First-principles data

Measurements on bulk HfO2 (monoclinic, P21/c) find a band gap of 5.7 eV. HSE06@PBE gives the (001) surface of orthorhombic-I HfO2 [Pbca] (15.1 Å film) a computed bandgap of 5.08 eV.
PBE0@PBE predicts that the (112̄0) face of HgCdS₂ [R3m] (t_film = 4.2 Å) has a computed bandgap of 3.18 eV.
Experimentally, GaS (2H hexagonal, P63/mmc) has a band gap of 2.7 eV (few layers, 5 layers, spectroscopic imaging ellipsometry). HSE06@PBE predicts that a nanosheet of hexagonal GaS (1L) has a computed bandgap of 3.26 eV.
In the lab, OsMo (phase not stated) shows a band gap of 0 eV (a metal, no gap). PBEsol predicts that OsMo [P6̄m2] has a computed bandgap of 0.00 eV.
Measurements on bulk WCu2S4 (I-42m) find a band gap of 2.1 eV (powder, diffuse reflectance). HSE06 predicts that a nanosheet of P-WCu₂S₄ (3-layer) has a computed bandgap of 2.32 eV.
When bulk PbS (Fm-3m) is measured, the band gap is 0.4 eV (bulk). WC gives the (001) surface of galena (PbS) [Fm-3m] (14.8 Å film) a computed bandgap of 0.76 eV.
HSE06 gives Sc₂YN₃ [Pmmm] a computed bandgap of 0.96 eV.
r²SCAN+D3(BJ) predicts that AlInGa6As8 [Pm] has a computed bandgap of 0.52 eV.